Simulation summary

- Sc3Pd4 [R-3, No. 148]: r²SCAN unscreened intraband plasma energy 3.13 eV, minimum principal-axis bare plasma energy ħω_p,min 3.05 eV, position of the lowest plasmon resonance 10.18 eV, plasmonic quality factor −ε1/ε2 at 633 nm 0.09, solar absorptivity of the opaque material 42 %, luminous transmittance T_lum for a 10 nm thin film 37 %
- Ti2Ni3Pt3 [Pmmm, No. 47]: r²SCAN elastic constant C44 149 GPa, elastic constant C55 137 GPa, elastic constant C66 137 GPa
- TiNb14Al [P4/mmm]: r²SCAN (remark: metallic, and in good metals electrons carry most of the heat) bulk/shear modulus ratio 5.25, speed of sound (longitudinal) 5.10 km s⁻¹, S-wave velocity VS 1.99 km s⁻¹, average sound speed v_avg 2.25 km s⁻¹, Debye temperature θD 256 K, glass limit of κ_lat 0.74 W/(m K)
- InMo6Se8 Chevrel phase: r²SCAN ε2 at 0.5 eV excluding the intraband (Drude) term 25, ε2 at 0.75 eV excluding the intraband (Drude) term 14, ε2 at 1 eV excluding the intraband (Drude) term 6.3, ε2 at 1.25 eV excluding the intraband (Drude) term 4.6, ε2 at 1.5 eV excluding the intraband (Drude) term 3.9, ε2 at 2 eV excluding the intraband (Drude) term 11
- ZrIn [P4/mmm, No. 123]: r²SCAN Zr 4d partial density of states at the Fermi level per eV per Zr atom 0.90, In 5s partial density of states at the Fermi level per eV per In atom 0.024, In 5p partial density of states at the Fermi level per eV per In atom 0.18
- Sc9Zr4In11 [Cmmm, No. 65]: r²SCAN electron occupation of the 3d subshell per scandium atom 1.9, occupied Sc 3d band center relative to the Fermi level -1.42 eV, electron occupation of the 4d subshell per zirconium atom 3.1, occupied Zr 4d band center relative to the Fermi level -1.58 eV, electron occupation of the 5s subshell per indium atom 1.1, occupied In 5s band center relative to the Fermi level -6.02 eV
- Ra2YbSbO6 [Fm-3m]: r²SCAN dNN(Sb–O) 2.01 Å, dNN(Yb–O) 2.23 Å, dNN(Ra–O) 3.00 Å
- Y8Bi3Te4Se [R-3m]: r2SCAN+rVV10 ε2 at 0.5 eV excluding the intraband (Drude) term 39, ε2 at 0.75 eV excluding the intraband (Drude) term 17, ε2 at 1 eV excluding the intraband (Drude) term 7.1, ε2 at 1.25 eV excluding the intraband (Drude) term 4.9, ε2 at 1.5 eV excluding the intraband (Drude) term 4.7, ε2 at 2 eV excluding the intraband (Drude) term 5.8
- CaRh6P4 [P-6m2, No. 187]: r²SCAN ratio of absorption cross-section to particle volume for a small sphere suspended in water at wavelengths of 400 to 700 nm 12 μm²/μm³, ratio of absorption cross-section to particle volume for a small sphere suspended in water at wavelengths of 700 to 1350 nm 5.3 μm²/μm³
- CCTO (CaCu3Ti4O12) [Im-3, No. 204]: r²SCAN modulus of rigidity (G) 123 GPa, E 312 GPa, Poisson coefficient 0.27, crystal density 5.06 g/cm³, inverse volume compressibility 228 GPa, universal elastic anisotropy index 0.09; vs experiment: Young's modulus 256 GPa (powder, instrumented indentation), bulk modulus 212 GPa (powder, energy-dispersive X-ray diffraction to 46 GPa at room temperature)
- Bi2MgVO6 [P21/c, No. 14]: r2SCAN+U average atomic basin volume of bismuth from Bader analysis 16.9 Å^3, average atomic basin volume of magnesium from Bader analysis 4.6 Å^3, average atomic basin volume of vanadium from Bader analysis 6.8 Å^3, average atomic basin volume of oxygen from Bader analysis 12.6 Å^3
- CoV3(PO4)4 [P1]: r2SCAN+U bulk/shear modulus ratio 1.06, speed of sound (longitudinal) 5.87 km s⁻¹, S-wave velocity VS 3.79 km s⁻¹, average sound speed v_avg 4.16 km s⁻¹, Debye temperature θD 551 K, glass limit of κ_lat 1.5 W/(m K)
- Ca5YSe6 [C2/m, No. 12]: r2SCAN+rVV10 elastic constant C44 50.6 GPa, elastic constant C55 50.2 GPa, elastic constant C66 40.2 GPa, elastic constant C15 -14.1 GPa, elastic constant C25 14.6 GPa, elastic constant C35 0.2 GPa
- Ti6Fe5 [Immm, No. 71]: r²SCAN theoretical bandgap 0.00 eV
- TlGeVBr6 [P312, No. 149]: r2SCAN+U+rVV10 magnetization 0.081 T
- Nb5AlSn2 [I4/mcm]: r²SCAN elastic constant C11 303 GPa, elastic constant C12 105 GPa, elastic constant C13 94.4 GPa, elastic constant C33 297 GPa, elastic constant C44 62.6 GPa, elastic constant C66 88.7 GPa